Simulation summary

Within HSE06@PBE, a sheet of Ge2PBr (Pmn21) (1 layer) is found to have a calculated E_gap of 1.72 eV.
ferroelectric LiNbO3(11-20) surface (7.6 Å thick film) was studied in DFT-PBE, where its calculated E_gap equals 2.70 eV. Experimentally, bulk LiNbO3 (R3c) has a band gap of 4.0 eV (approximate value).
ordered GaP0.8Sb0.2 (Imm2, #44) was studied in PBE0@PBE, where its calculated E_gap equals 1.93 eV.
Hf1 O3 Pb1 (P4mm, #99) was studied in SCAN, where its calculated E_gap equals 2.58 eV. As measured, Hf1 O3 Pb1 (perovskite, Pbam) has a band gap of 3.4 eV (optical measurement).
Zn2PI (R3m) was studied in DFT-PBE, where its calculated E_gap equals 0.89 eV.
Within DFT-HSE06, rock-salt PbSe(001) surface (12.5 Å thick film) is found to have a calculated E_gap of 1.57 eV. Experiment gives bulk PbSe (halite, Fm-3m) a band gap of 0.27 eV.
Cl2 Zn1 (R-3m, #166) was studied in rev-vdW-DF2, where its calculated E_gap equals 4.03 eV.
As1 Li1 Mn1(100) surface (P4/nmm, #129) (5.7 Å thick film) was studied in DFT-PBE (remark: not the ground state), where its calculated E_gap equals 0.00 eV.
Within PBE0@PBE, an ultrathin sheet of Al1 Cl3 (C2/m, #12) (layer count 1) is found to have a calculated E_gap of 7.86 eV.
A (100) film of Ru2GeSi (about 10 Å thick, with Pb for the outermost Ge) was studied in DFT-PBEsol, where its calculated E_gap equals 0.00 eV.
Hf1 Si6 Ta2(001) surface (C222, #21) (19.9 Å thick film) was studied in DFT (LDA), where its calculated E_gap equals 0.00 eV.
A (100)-oriented film of Ba1 Cl1 H1 (~9 Å thick, outermost Ba replaced by Sr) was studied in PBE0@PBE, where its calculated E_gap equals 5.89 eV.
Within DFT-r2SCAN, Ag2 Sc1(110) surface (I4/mmm, #139) (10.1 Å thick film) is found to have a calculated E_gap of 0.00 eV.
In1 Sb1 Se2 Te1 (Cm, #8) was studied in r²SCAN+rVV10, where its calculated E_gap equals 0.00 eV.
Within DFT-PBEsol, a (001)-oriented film of Ni2 Pt1 (~12 Å slab cut parallel to {110} of the cubic parent structure, with Pd occupying the outermost Ni sites) is found to have a calculated E_gap of 0.00 eV.
As1 In3 P2 (Imm2, #44) was studied in PBE+D3(BJ) (remark: doubtful: the gap is so narrow that the bands may be crossed or inverted), where its calculated E_gap equals 0.11 eV.
Within HSE06@PBE, Al1 B1 Ga1 In1 N4 (Pm, #6) is found to have a calculated E_gap of 2.57 eV.
demicheleite-(Cl) (BiSCl) was studied in GLLB-SC, where its calculated E_gap equals 3.07 eV. Measurements on it find a band gap of 1.89 eV (SbSI type).
L21 TiRu2Al was studied in optB88-vdW, where its calculated E_gap equals 0.00 eV.
Within DFT-r2SCAN, alpha-quartz BeF2(0001) surface (5.3 Å thick film) is found to have a calculated E_gap of 8.23 eV.
Within optB86b-vdW, C2 Nb1 W1 (P4/mmm, #123) is found to have a calculated E_gap of 0.00 eV.
Within DFT-PBEsol, a (001)-oriented film of Co1 Si1 (~9 Å thick, outermost Co replaced by Pd) is found to have a calculated E_gap of 0.00 eV.
Within HSE03, the (010) surface of BiSb3S2Te4 (Cm) (4.2 Å film) is found to have a calculated E_gap of 1.53 eV.
Within HSE06@PBE, an ultrathin sheet of Hf1 Pt1 Se4 (C2/m, #12) (thickness of 2 layers) is found to have a calculated E_gap of 0.98 eV.
Si-II(110) surface (21.9 Å thick film) was studied in DFT-PBEsol, where its calculated E_gap equals 0.00 eV. When bulk Si (diamond structure, Fd-3m) is measured, the band gap is 1.12 eV.
Ge1 Mg1 N2(11-20) surface (P3m1, #156) (4.9 Å thick film) was studied in DFT-HSE06, where its calculated E_gap equals 1.93 eV. When Ge1 Mg1 N2 (Pna21) is measured, the band gap is 4.28 eV (film, optical transmittance).
Within PBE0, the (110) surface of MgV2O6 (C2/m) (12.7 Å film) is found to have a calculated E_gap of 4.77 eV.
Within DFT-HSE06, Al1 B1 Ga1 In1 P4 (Cm, #8) is found to have a calculated E_gap of 1.24 eV.
Within r²SCAN+rVV10, S1 Sb2 Se1 Te1 (R3m, #160) is found to have a calculated E_gap of 0.49 eV.
ordered AgGaS1.5Te0.25Se0.25 (P1, #1) was studied in DFT-PBE, where its calculated E_gap equals 0.68 eV.
As1 In6 P3 Sb2 (P31m, #157) was studied in DFT-PBE, where its calculated E_gap equals 0.00 eV.
cubic perovskite KZnF3 (Pm-3m, #221) was studied in PBE0@PBE, where its calculated E_gap equals 6.98 eV.